Computed values

Crystal & Space group & Case & observed & Method & Remark & Theoretical energy gap [eV] \\
\hline
Au$_{3}$Ta & Pm-3m, No. 221 & - & - & mBEEF & - & 0.00 \\
ferroelectric orthorhombic zirconium oxide & - & (010) plane strained biaxially by +3% & unstrained ZrO2 (phase not stated): band gap 5.8 eV & r2SCANh & - & 5.30 \\
SrAgO2 & Cmmm & - & - & hybrid DFT (HSE06) & - & 0.00 \\
SiGeO$_{4}$ & P-3m1, No. 164 & - & - & rVV10 & - & 3.27 \\
GaInCd$_{2}$Ag$_{2}$ & Pm, No. 6 & (001) plane strained biaxially by +3.6% & - & hybrid DFT (HSE06) & doubtful: it relaxed to a cell whose proportions differ from the given one's by over 8% & 0.00 \\
As$_{2}$SSe$_{2}$ & R-3m, No. 166 & pressure: 2 GPa & As2SSe2 (amorphous) at ambient pressure: optical gap 1.94 eV & N12-SX & - & 0.70 \\
wurtzite zinc(II) sulfide & - & initial structure: wurtzite & band gap 3.91 eV (2H, 2 K, gap at Gamma) & HISS & - & 3.99 \\
sodium niobium oxide & P4mm, No. 99 & - & NaNbO3 (Pbcm): band gap 3.4 eV (photoconductivity) & r2SCANh & - & 2.98 \\
nickel thiogallate & C2/m, No. 12 & (001) plane strained biaxially by -3% & unstrained NiGa2S4 (trigonal layered, P-3m1): optical gap 1.5 eV (single crystal, reflectance with Kramers-Kronig analysis) & r2SCAN+D3(BJ) & - & 0.78 \\
Bi$_{2}$Ba$_{4}$S & I4/mmm, No. 139 & pressure: 1.5 GPa & - & DFT (PBEsol) & - & 0.41 \\
Li2CsAsI6 & R-3 & - & - & DFT (PBEsol) & - & 2.59 \\
C$_{18}$H$_{10}$Cl$_{2}$O$_{2}$Se$_{2}$ & P-1, No. 2 & - & - & r2SCAN+D3(BJ) & - & 1.29 \\
TiSiGe & Fdd2, No. 43 & uniaxial strain ε = +2% along [100] & - & LAK & - & 0.00 \\
CrGd$_{2}$O$_{6}$ & I-42m, No. 121 & constrained to the Gd$_{2}$MoO$_{6}$ lattice & - & hybrid DFT (HSE06) & - & 3.52 \\
ZnPt$_{4}$Zr$_{2}$Mg & R-3m, No. 166 & R-3m-ordered, unlike-pair fraction 100% & - & HSEsol & - & 0.00 \\
La$_{3}$B$_{2}$C$_{2}$O$_{2}$ & C2/m, No. 12 & - & - & DFT (PBEsol) & - & 0.00 \\